Computed values

tetragonal LiMn<sub>4</sub>N<sub>4</sub> (No. 87)
functional: PBEsol+DMFT at 600 K, paramagnetic
largest instantaneous local moment along one axis by DMFT: 3.23 μB
paramagnet's largest lasting local moment along one axis by DMFT: 2.80 μB
paramagnet's gap by DMFT: 0.0 eV

orthorhombic SrTa<sub>2</sub>N<sub>4</sub> (No. 63)
functional: r2SCAN meta-GGA
density: 9.57 g/cm³
energy above competing phases: 2 meV/atom
cohesive energy: 6.55 eV/atom

trigonal ZrTi<sub>2</sub>C<sub>3</sub> (No. 164)
functional: r2SCAN meta-GGA
bulk modulus: 247 GPa

tetragonal BeCdSn<sub>2</sub>P<sub>4</sub> (No. 82)
functional: HSE06 hybrid DFT
calculated least direct gap: 1.62 eV

rhombohedral LuBi<sub>3</sub>O<sub>6</sub> (No. 148)
functional: G0W0 from r2SCAN
least direct gap by G0W0 from r2SCAN: 3.86 eV
excess of the least direct gap over the band gap by G0W0 from r2SCAN: 0.12 eV

triclinic Cu<sub>5</sub>Cr<sub>2</sub>O<sub>10</sub> (No. 2)
functional: r2SCAN+U
formation energy: -1.16 eV/atom

rhombohedral Sc<sub>2</sub>Fe<sub>3</sub>Ir (No. 166)
functional: r2SCAN meta-GGA
bulk modulus: 144 GPa

scheelite-type BaMoO4 (I41/a)
functional: r2SCAN meta-GGA
density: 4.91 g/cm³
energy above competing phases: -116 meV/atom
cohesive energy: 5.93 eV/atom
observed: density = 4.975 g/cm³ (scheelite)

tetragonal Mn<sub>2</sub>FeGa<sub>3</sub> (103) surface (No. 123)
functional: r2SCAN meta-GGA
work function: 4.53 eV

rhombohedral BaAl<sub>2</sub>As<sub>2</sub>O<sub>7</sub> (No. 155)
functional: r2SCAN meta-GGA
magnetic moment: 0.00 μB/atom

monoclinic Ba<sub>2</sub>SiTe<sub>4</sub> (No. 11)
functional: r2SCAN meta-GGA
magnetic moment: 0.00 μB/atom

Zr2TcAl3 (P63/mmc), (11-20) surface
functional: r2SCAN meta-GGA
surface energy: 1.96 J/m2

A15 Ti<sub>3</sub>Ir (310) surface (No. 223)
functional: DFT (PBEsol)
surface energy: 2.40 J/m2

orthorhombic TiRuO<sub>4</sub> (No. 65)
functional: r2SCAN meta-GGA
calculated band gap: 0.00 eV

rock-salt MgO
functional: the RPA on the volume (on r2SCAN's orbitals)
volume by the RPA: 9.26 Å³ per atom
observed: volume = 9.35 Å³/atom (300 K, diffraction)

orthorhombic Gd<sub>2</sub>Ni<sub>2</sub>Al (No. 71)
functional: r2SCAN meta-GGA
density: 8.05 g/cm³
energy above competing phases: -7 meV/atom
cohesive energy: 4.65 eV/atom
states at Fermi level: 0.71 per eV per atom